HSE06 run on GaSi2GeC3N [Pm] finished: polycrystalline shear modulus in the Voigt-Reuss-Hill approximation = 167.2 GPa, polycrystalline Young's modulus (Hill) = 398.7 GPa, excess enthalpy over a mechanical mixture of Pm GaSi3C3N and Pm GaGe3C3N = -13.30 meV/atom, VRH Poisson's ratio = 0.192, estimated Vickers hardness (empirical correlation) = 25.25 GPa, longitudinal sound velocity vl (polycrystalline) = 9.613 km s⁻¹
HSE06 run on BaOsCoO6 [P312], H_i (q = 0), relative to the pure elements, supercell of 27 atoms (remark: doubtful: it includes the strain energy of another functional's geometry) finished: defect formation energy = -1.04 eV
HSE06 run on Ba6CaMg, film, in (100) orientation,, ~10 Å slab cut parallel to the {110} planes of the tetragonal parent structure (remark: doubtful: this k-mesh is coarse for a metal) finished: work function Φ = 2.41 eV
r2SCAN+D4 run on silica [Pnnm], N_O (site 1 of 3), 6.25% N-doped finished: calculated width of the largest electronic gap close to EF = 3.795 eV, calculated HOMO-LUMO gap = 1.712 eV; vs experiment: SiO2 (P3221): optical gap 8.5 eV (the onset of absorption, not the exciton's peak, at 80 K, by optical absorption, on a single crystal)
PBEsol run on Mg2Zn2S3Te [Cm], (010) surface, 6.0 Å film finished: E_vac − E_CBM = 3.41 eV
LDA run on V2Te3 [C2/m] finished: electronic DOS in a window of about ±0.2 eV centered on the Fermi energy = 0.645 states/eV per atom
MACE-MPA-0 (machine-learned potential) run on Ta2NbIn2Se6 [R32] finished: second-order elastic constant C44 = 9.58 GPa, VRH Poisson's ratio = 0.285, longitudinal sound velocity vl (polycrystalline) = 3.112 km s⁻¹, polycrystalline transverse sound velocity = 1.706 km s⁻¹, ΘD (elastic) = 195.5 K
LDA run on CaRh3Ga2 [P6/mmm], V_Rh (q = 0), relative to the pure elements, supercell of 36 atoms (remark: doubtful: it includes the strain energy of another functional's geometry) finished: defect formation energy = 1.34 eV
HSE06 run on PdGa4Al [I4/mcm], Ni_Pd, 1 of 4 replaced (remark: doubtful) finished: electronic DOS in a window of about ±0.4 eV centered on the Fermi energy = 0.207 states/eV per atom
HSE06 run on Al3BAs3P [Cm] (remark: doubtful: it includes the strain energy of another functional's geometry) finished: excess enthalpy over a mechanical mixture of Cm Al3BAs4 and Cm Al3BP4 = -14.13 meV/atom
r2SCAN-L run on Ga5AlN5As [Cm], P substituting for N (site 3 of 5), 1 in 15 finished: electronic DOS in a window of about ±0.4 eV centered on the Fermi energy = 0.039 states/eV per atom
HSEsol run on LaV2Si2C [P4/mmm], Pb_Si, 1 of 8 replaced finished: electronic DOS in a window of about ±0.4 eV centered on the Fermi energy = 0.393 states/eV per atom
HSE06 run on NiGaSn [F-43m], Ge substituting for Ga, 1 in 8 finished: electronic DOS in a window of about ±0.4 eV centered on the Fermi energy = 0.279 states/eV per atom
PBEsol run on IrGe4 [P3121], Sc substituting for Ir, 1 in 6 finished: electronic DOS in a window of about ±0.4 eV centered on the Fermi energy = 0.320 states/eV per atom
PBEsol run on Bi3InSb2Te9, Hf_Sb (site 2 of 2) in a sheet, 1 of 4 replaced (remark: doubtful) finished: work function Φ = 4.55 eV
SevenNet-0 (machine-learned potential) run on Mn2FeAl3 [P4/mmm] finished: second-order elastic constant C44 = 104.8 GPa, VRH Poisson's ratio = 0.314, longitudinal sound velocity vl (polycrystalline) = 6.504 km s⁻¹, polycrystalline transverse sound velocity = 3.388 km s⁻¹, ΘD (elastic) = 489.0 K
HSE06 run on AgAsS [Pnma], V_S (q = 0), relative to the pure elements, supercell of 48 atoms (remark: doubtful: it includes the strain energy of another functional's geometry) finished: defect formation energy = 1.08 eV
PBEsol run on Ni3CuAl2 [Cmmm], V_Ni (q = 0) (next to 6 Al, 2 Cu and 4 Ni), 36-atom host supercell finished: electronic DOS in a window of about ±0.4 eV centered on the Fermi energy = 0.470 states/eV per atom
OFR2 run on Pd2GeSi(110) [P4mm], 14.5 Å thick (remark: doubtful) finished: work function Φ = 4.63 eV
r2SCAN run on V8Pd [I4/mmm] finished: average volume per atom = 13.4 Å³/atom
r2SCAN run on ScHf2N3 [P-3m1], Bi_Hf, 1 of 8 replaced finished: lattice constant a = 3.234 angstrom, cell length c = 7.896 angstrom, average of the 6 shortest interatomic distances from the doping site = 2.398 angstrom, ΔV_atom/V_atom = 3.627 %
HSE06 run on MgAgF4 [P21/c] finished: calculated VBM–CBM gap = 0.00 eV
r2SCAN run on cubic perovskite BaNbO3, Si_Nb, 1 of 7 replaced finished: electronic DOS in a window of about ±0.4 eV centered on the Fermi energy = 0.242 states/eV per atom
PBEsol run on FeCoPtNi [I-4m2], neutral Co vacancy, 32-atom cell, from the pure elements finished: defect formation energy = 1.60 eV
PET-OMAD-S (machine-learned potential) run on BaW4O12 [Im-3m], Sn_W, 1 of 8 replaced finished: ΔE_sub = 2.74 eV
r2SCAN run on Ca2Pd3Ag [R-3m] finished: lattice constant a = 5.528 angstrom, cell length c = 13.22 angstrom
r2SCAN run on MoRuGe4(100) [P21/m], 18.9 Å thick finished: work function Φ = 4.66 eV
PBEsol run on BaPtTe [Cmcm] finished: average volume per atom = 28.1 Å³/atom
HSE12s run on Ba2SiO4 [P21/m], (010) surface, 14.2 Å film finished: E_vac − E_CBM = 1.49 eV
HSEsol run on Ba2TaRuO6 [Cmmm], F_O (next to 2 Ru), 1 of 18 replaced finished: electronic DOS in a window of about ±0.4 eV centered on the Fermi energy = 0.006 states/eV per atom, total spin moment per cell = 2 Bohr magnetons, largest local magnetic moment (spin contribution) = 0.927 Bohr magnetons
LDA run on ZrTiSe2Te2 [P3m1], S_Te (next to 3 Ti), 1 of 8 replaced finished: electronic DOS in a window of about ±0.4 eV centered on the Fermi energy = 0.454 states/eV per atom
r2SCAN run on Ti2Mo6Al [C2/m] finished: formation energy per atom = -0.13 eV per atom